Simulation summary

Q: What does r2SCAN meta-GGA give for BaAl2Ge2 (Pnma)?
A: The atomic volume is 24.1 Å³ per atom.
As measured, it has a volume of 23.98 Å³/atom (diffraction).

Task: estimate the r2SCAN meta-GGA result for RbMgCuC4 (I-4m2).
Answer: density 1.80 g/cm^3, ΔE vs. competing phases 668 meV per atom and cohesion energy 4.66 eV per atom

Task: estimate the r2SCAN meta-GGA result for Li2AgBi intermetallic (Cmcm).
Answer: atomic volume 21.8 Å³ per atom
When Li2AgBi (F-43m) is measured, the volume is 19.10 Å³/atom (diffraction).

Q: What does r2SCAN+U+rVV10 give for the cadmium chromium fluoride CdCrF5 (Immm)?
A: The largest site-resolved magnetic moment is 2.38 μ_B, the magnetization is 0.00 T and the FM stabilisation energy against the most favourable competing order is -18 meV per magnetic atom.

Task: estimate the r2SCAN meta-GGA result for LiNi2ScO4 (Cmmm).
Answer: magnetization M 0.00 μ_B/atom

Task: estimate the DFT (PBE) result for Ca2Pb (Fm-3m).
Answer: density 4.28 g/cm^3, ΔE vs. competing phases 39 meV per atom and cohesion energy 2.78 eV per atom

Q: What does r2SCAN+rVV10 give for LiOH·2H2O (I4cm)?
A: The magnetization M is 0.00 μ_B/atom.

Q: What does r2SCAN meta-GGA give for RbLaTe4 (P4/nbm)?
A: The ΔE_f is -1.20 eV per atom.

Q: What does r2SCAN+rVV10 give for the potassium lithium platinum telluride KLiPtTe2 (P2_1/m)?
A: The ΔE_f is -0.83 eV per atom.

Task: estimate the r2SCANh result for Ba2(SO3)(SO4) (P21/m).
Answer: theoretical direct band gap 6.32 eV, density 4.42 g/cm^3 and ΔE vs. competing phases 52 meV per atom

Q: What does r2SCAN+rVV10 give for NaCuMn2O6 (Cm)?
A: The modulus of rigidity is 40 GPa and the Young's modulus is 103 GPa.

Q: What does DFT (PBE) give for Zr4Ni5Sn4 intermetallic (R3m)?
A: The ΔE_f is -0.61 eV per atom.

Task: estimate the r2SCAN+rVV10 result for the gold technetium iodide Au2TcI6 (R-3).
Answer: magnetization M 0.00 μ_B/atom

Task: estimate the r2SCAN meta-GGA result for the lithium gallium tin fluoride LiGaSnF6 (Pc).
Answer: density 4.22 g/cm^3 and cohesion energy 4.20 eV per atom

Task: estimate the r2SCAN+rVV10 result for ClMnS2Sb (Pnma).
Answer: density 4.01 g/cm^3, ΔE vs. competing phases 37 meV per atom and cohesion energy 3.62 eV per atom

Q: What does r2SCAN meta-GGA give for Cs3AgTeSe (R3c)?
A: The atomic volume is 49.2 Å³ per atom.